Simulation summary

Calculations on rutile FeF2 (space group P42/mnm) with GGA-PBE yield a lattice parameter along the a axis of 4.731 Å and a c of 3.351 Å. In the lab, it shows a = 4.7, c = 3.3 Å (rutile).
Calculations on Ag2 K1 P1 S4 (space group #121) with r²SCAN-L yield a lattice parameter along the a axis of 6.668 Å and a c of 8.171 Å. When it is measured, a = 6.598, c = 8.155 Å (single crystal, 293 K, single-crystal X-ray diffraction).